Computed values

Task: estimate the DFT (PBEsol) result for NaTlSb2Se4 (C2/m).
Answer: a 14.48 Å, unit cell dimension b 4.128 Å, lattice parameter c 7.209 Å, ρ 6.154 g cm⁻³, average nearest-neighbor distance 2.863 Å and interaxial angle β in the conventional cell 99.88 °

Task: estimate the SevenNet-l3i5 (machine-learned potential) result for epsilon-Fe.
Answer: atomic volume 10.3 Å^3/atom
When Fe (Im-3m) is measured, the volume is 11.84 Å³/atom (diffraction).

Q: What does PET-OMat-S (machine-learned potential) give for Li2N2S3O3 (C2) (+2% [100] uniaxial strain, lateral dimensions fixed)?
A: The ΔE vs. the undeformed cell is 0.570 meV atom⁻¹ and the uniaxial stress (tension positive) is 0.583 GPa.

Task: estimate the DFT (PBEsol) result for the niobium tungsten oxide Nb3WO8 (P2/m) (under uniaxial strain of -3% in the [010] direction).
Answer: first-shell O bond distance (max.) 2.068 Å and average transverse strain 0.787 %

Task: estimate the GFN1-xTB (tight binding) result for the lithium carbide LiC6 (P6/mmm) ((0001) biaxial strain, ε = -3%) (remark: without LO-TO splitting).
Answer: maximum zone-center phonon frequency (no LO-TO splitting) 1621 1/cm
Measurements on unstrained LiC6 (P6/mmm) find a highest zone-centre phonon of 1595 cm⁻¹ (Raman).

Q: What does DFT (PBE) give for the sodium mercury oxide Na2HgO2 (I4/mmm) ((001) biaxial strain, ε = +2.4%)?
A: The minimum optical phonon frequency ω_min at the Γ point (imaginary modes negative) is 102.3 1/cm, the ε∞ (isotropic average) is 3.517 and the long-wavelength index of refraction (isotropic average) is 1.875.

Task: estimate the HSE06@PBE result for the beryllium cadmium mercury sulfide BeCd2HgS4 (Pmm2).
Answer: calculated bandgap energy 1.91 eV

Task: estimate the DFT (PBEsol) result for PtNi3Sn2Si2 (Pm).
Answer: electronic DOS in a window of about ±0.2 eV centered on the Fermi energy 0.300 states/eV per atom

Q: What does DFT-LDA give for TiSiC2 (P3m1) ((0001) biaxial strain, ε = +2%) (remark: doubtful)?
A: The ε∞ (isotropic average) is 12.81 and the long-wavelength index of refraction (isotropic average) is 3.579.

Task: estimate the DFT-LDA result for the cadmium chloride CdCl2 (R-3m).
Answer: minimum optical phonon frequency ω_min at the Γ point (imaginary modes negative) 137.4 1/cm

Q: What does HSE06@PBE give for CdZn2S3 (P3m1) (+1.5% uniaxial strain along [11-20])?
A: The calculated lowest direct bandgap is 2.340 eV.

Task: estimate the PBE0@PBE result for GeBiSb3Te7 (P3m1) (under uniaxial strain of -1.6% in the [1-100] direction) (remark: doubtful: the step to a band edge, which was taken from another method's bands, may not hold here).
Answer: calculated lowest direct bandgap 0.764 eV

Q: What does DFT (PBEsol) give for the scandium gallium oxide ScGa3O6 (Cm)?
A: The calculated lowest direct bandgap is 2.793 eV.

Task: estimate the AM05 result for AlN (Fm-3m).
Answer: calculated lowest direct bandgap 5.712 eV
Experimentally, AlN (F-43m) has a smallest direct gap of 5.93 eV (film, spectroscopic ellipsometry).

Task: estimate the PBEsol+D3(BJ) result for the scandium gallium oxide ScGaO3 (R32) (pressurized to 16 GPa).
Answer: electron effective mass 0.54 m0

Q: What does DFT (PBE) give for Ca4ZnBi intermetallic (P4mm) (remark: doubtful)?
A: The electronic DOS in a window of about ±0.2 eV centered on the Fermi energy is 0.551 states/eV per atom.